Hf2CN [P4/mmm] (-1.6% biaxial strain in the (001) plane) was studied in PET-MAD-S 1.6 (machine-learned potential) (remark: without LO-TO splitting), where its highest zone-center phonon frequency equals 552 cm⁻¹.

Within GFN1-xTB (tight binding), ordered In0.5Al0.5P [No. 115] (+1% axial strain in the [110] direction) is found to have a lowest optical phonon at the zone centre (negative if imaginary) of 67.98 cm⁻¹.

ordered Sn0.1Si0.4Ge0.5 [No. 160] (-1.6% axial strain in the [0001] direction) was studied in PET-OMAD-S (machine-learned potential), where its volume equals 22 Å³ per atom.

Within r²SCAN, Al2NP [No. 160] (+1% axial strain in the [1-100] direction) is found to have a lattice constant c of 17.33 Å, a density of 2.728 g/cm³, a mean distance to the nearest neighbour of 2.025 Å, a shortest distance from P to its first shell of neighbours of 2.247 Å, a longest distance from P to its first shell of neighbours of 2.337 Å and a mean transverse strain of -0.225 %.

layered perovskite Sr2RuO4 (ε_biax = +1.6% in the (001) plane) was studied in MACE-MPA-0 (machine-learned potential), where its energy relative to the unstrained cell equals 3.525 meV/atom and its mean in-plane stress, positive in tension equals 2.371 GPa.

In3Tl2AlSb6 [C222] was studied in SevenNet-0 (machine-learned potential), where its lowest optical phonon at the zone centre (negative if imaginary) equals 32.24 cm⁻¹.

Sr2ScNbO6 [No. 38] (ε_biax = +3% in the (010) plane) was studied in MACE-MPA-0 (machine-learned potential), where its volume equals 15 Å³ per atom.

GaAlO3 [No. 160] (ε_biax = +1% in the (0001) plane) was studied in MACE-MPA-0 (machine-learned potential), where its volume equals 10 Å³ per atom.

Within LDA, TlBi2 [No. 191] is found to have a density of states within about 0.2 eV of the Fermi level of 0.507 states/eV per atom and a mean Fermi velocity of 10.12 10⁵ m/s.

Within RPBE+D3, SiC [No. 187] is found to have a volume of 9 Å³ per atom. Experimentally, SiC (R3m) has a volume of 10.35 Å³/atom (diffraction).

GaNbS4 [No. 10] was studied in TPSS, where its calculated band gap equals 0.0 eV.

Ti [P6/mmm] was studied in GFN1-xTB (tight binding), where its lowest optical phonon at the zone centre (negative if imaginary) equals -35.08 cm⁻¹.

NiAs-type CrTe was studied in WC (remark: not the ground state), where its density of states within about 0.2 eV of the Fermi level equals 1.259 states/eV per atom, its mean Fermi velocity equals 2.871 10⁵ m/s and its largest spin moment on one atom equals 3.110 μB. As measured, it has an ordered moment of 2.45 μB (NiAs type, for Cr).

Within r²SCAN, Mn6IrPd [P-6m2] (remark: doubtful: it includes the strain energy of another functional's geometry) is found to have a formation energy of 0.3 eV per atom.

BaAgCrF6 [P-31c] was studied in PBE+U, where its volume equals 18 Å³ per atom.

Within GGA-PBE, NbP [No. 109] (at 2 GPa) is found to have a volume of 16 Å³ per atom.

Within B3LYP, MgS [No. 186] (ε_biax = +1% in the (0001) plane) is found to have a calculated band gap of 4.9 eV.

Within PET-OMat-S (machine-learned potential), Ti6AlSiC4 [No. 187] is found to have a volume of 12 Å³ per atom.

Pb3Sn2S5 [C2/m] (+2.25% shear strain between [100] and [010]) was studied in r²SCAN, where its energy relative to the unstrained cell equals -4.143 meV/atom and its shear stress equals 0.359 GPa.

Within SevenNet-0+D3(BJ) (machine-learned potential), LuNbO4 [No. 115] is found to have a formation energy of -3.0 eV per atom.

Within GGA-PBEsol, ordered Ba0.5Sr0.5HfO3 [No. 121] (remark: doubtful) is found to have a volume of 14 Å³ per atom.

Within GGA-PBEsol, Ba2BiTaO6 [R-3] is found to have an energy relative to the C2/m structure of 0.62 meV/atom.

Within LDA, NaCl-type LaS (remark: without LO-TO splitting) is found to have a highest zone-center phonon frequency of 273 cm⁻¹.

PbSb2O6-type SrSb2O6 [No. 162] (-2% axial strain in the [0001] direction) was studied in GGA-PBEsol, where its mean transverse strain equals 0.329 %.

In3Ga3As4Sb2 [No. 8] was studied in PET-MAD-S 1.6+D3(BJ) (machine-learned potential), where its bulk modulus equals 56 GPa.

AlSbNP [No. 156] was studied in RPBE, where its density of states within about 0.2 eV of the Fermi level equals 0.147 states/eV per atom.

InGa5SbAs5 [P3m1] was studied in PET-OMAD-S (machine-learned potential), where its formation energy equals -0.2 eV per atom.

A sheet of Zr2Se3S (+1.5% biaxial strain in its plane) was studied in GGA-PBE, where its hole mass (harmonic mean over directions) equals 0.190 m_e.

ordered ZnTe0.5S0.25Se0.25 [No. 1] was studied in PBE+D4 (remark: doubtful: it includes the strain energy of another functional's geometry), where its formation energy equals -0.6 eV per atom.

Within revPBE, W8CoCuSi2 [No. 89] is found to have a net magnetic moment of 0.0 μB per atom.

Within GGA-PBEsol, an atomically thin sheet of MoSeTe (remark: doubtful) is found to have an ionization potential of 5.5 eV.

Within GGA-PBEsol, bcc Fe [No. 229] is found to have a density of 8.562 g/cm³, a mean distance to the nearest neighbour of 2.414 Å, a lattice constant a of 2.788 Å and a mean distance from the Fe site to its 8 nearest neighbours of 2.414 Å. As measured, it has a density of 7.86 g/cm³ (bc cubic, 293 K) and a = 2.87 Å (α).